Formula  Symmetry  System  Functional  Result  experiment
yttrium copper oxide YCuO3  #194  -  r2SCAN+U  E_f -2.24 eV/atom  -
barium hafnium zirconium nitride BaHf2ZrN4  #166  -  r2SCAN meta-GGA  volume 13.6 A^3/atom  -
BiCo3C9O9  P63mc  -  r2SCAN+rVV10  net magnetization 0.00 Bohr magnetons per atom  -
BiAsO3  #18  -  r2SCAN meta-GGA  crystal density 6.52 g cm⁻³; cohesion energy 3.99 eV/atom  -
Rb2ZrTe3O12  #166  -  r2SCAN meta-GGA  net magnetization 0.00 Bohr magnetons per atom  -
lanthanum tungsten oxide La2WO6  #15  -  r2SCAN meta-GGA  K0 107 GPa  -
TiGeSe3  Fddd  -  r2SCAN+rVV10  K0 39 GPa  -
Ba9Ge3N10  #176  compare: mixture  DFT (PBEsol)  PBEsol equilibrium volume 21.08 A^3/atom; E_f (PBEsol) -0.590 eV/atom  -
lanthanum copper sulfide LaCu3S3  #62  -  HSE06+D3  net magnetization 0.00 Bohr magnetons per atom  -
IrSiS  #14  (100) facet  r2SCAN+rVV10  ionization potential 5.66 eV  -
LiTa(BO3)2  #148  -  r2SCAN+U  K0 70 GPa  -
ordered BeTe0.5Se0.5  #122  -  r2SCAN+rVV10  crystal density 4.75 g cm⁻³; energy above the convex hull of competing phases 27 meV atom⁻¹; cohesion energy 3.92 eV/atom  -
lead beryllium fluoride PbBeF4  #62  -  r2SCAN+rVV10  volume 12.4 A^3/atom  volume 12.91 Å³/atom (diffraction)
mercury nickel fluoride HgNiF6  #148  -  r2SCAN+rVV10  K0 49 GPa  -
L21 Ni2ZnGe  -  (331) facet, non-spin-polarized  r2SCAN meta-GGA  E_vac − EF 4.56 eV  -
lithium chromium oxide Li2Cr2O7  #147  -  HSE06 hybrid DFT  calculated Eg 3.32 eV  -
nickel oxide NiO  #194  -  r2SCAN+U  calculated Eg 3.28 eV  NiO (rock-salt): band gap 4.0 eV (approximate)
GaBAs2  #33  (320) facet  r2SCAN meta-GGA  surface energy σ 0.77 J m-2  -
Hf2TiO6  Pbcn  (311) surface  r2SCAN meta-GGA  ΔE_ads(CO) at the r²SCAN level -0.74 eV; ΔE_ads(H2O) at the r²SCAN level -1.79 eV; r²SCAN relative adsorption energy ΔΔE_ads(CO − H2O) 1.05 eV  -
Hf2N2Te  #164  -  r2SCAN+rVV10  volume 16.2 A^3/atom  -
cesium molybdenum oxide Cs3MoO5  #72  -  r2SCAN+U  crystal density 4.53 g cm⁻³; energy above the convex hull of competing phases 60 meV atom⁻¹  -
chromium vanadium telluride CrV2Te3  #63  -  r2SCAN+rVV10  crystal density 6.53 g cm⁻³; energy above the convex hull of competing phases 45 meV atom⁻¹; cohesion energy 4.03 eV/atom; DOS at the Fermi level 0.15 per eV per atom  -
ordered In0.5Al0.5Cl2  #14  -  r2SCAN meta-GGA  net magnetization 0.00 Bohr magnetons per atom  -
rhodium aluminum sulfide Rh3Al2S  #139  -  r2SCAN meta-GGA  E_f -0.81 eV/atom  -
RbY18Au38 intermetallic  #123  -  r2SCAN meta-GGA  surface energy γ of the lowest-energy face in its most stable termination 0.13 J m-2; WF of the most easily formed facet in its most stable termination 1.41 eV  -
Li3NbS4  P-43m  -  r2SCAN meta-GGA  crystal density 1.79 g cm⁻³; energy above the convex hull of competing phases 53 meV atom⁻¹; cohesion energy 4.16 eV/atom  Li3NbS4 (rock salt): density 2.92 g/cm³ (powder, mechanochemically prepared, may contain amorphous phase, gas pycnometry)
sodium calcium gadolinium fluoride NaCa6GdF16  #187  -  PBE0  calculated Eg 8.89 eV  -
BeTiN2  P63mc  -  r2SCAN meta-GGA  volume 8.9 A^3/atom  -
ordered In0.2Ga0.8Sb  #160  -  r2SCAN+rVV10  net magnetization 0.00 Bohr magnetons per atom  -
Mn2RuAg  I4/mmm  (112) surface  RPBE  H adsorption energy (RPBE) -0.69 eV; N adsorption energy (RPBE) -0.87 eV; RPBE adsorption energy difference E_ads(H) − E_ads(N) 0.18 eV  -
Bi8Mo7Se14S12  #146  -  r2SCAN+rVV10  crystal density 6.26 g cm⁻³; energy above the convex hull of competing phases 16 meV atom⁻¹; cohesion energy 4.01 eV/atom  -
CdZnGe2N4  #82  -  DD-RSH-CAM with spin-orbit coupling  calculated Eg^dir − Eg (DD-RSH-CAM) 0.00 eV  -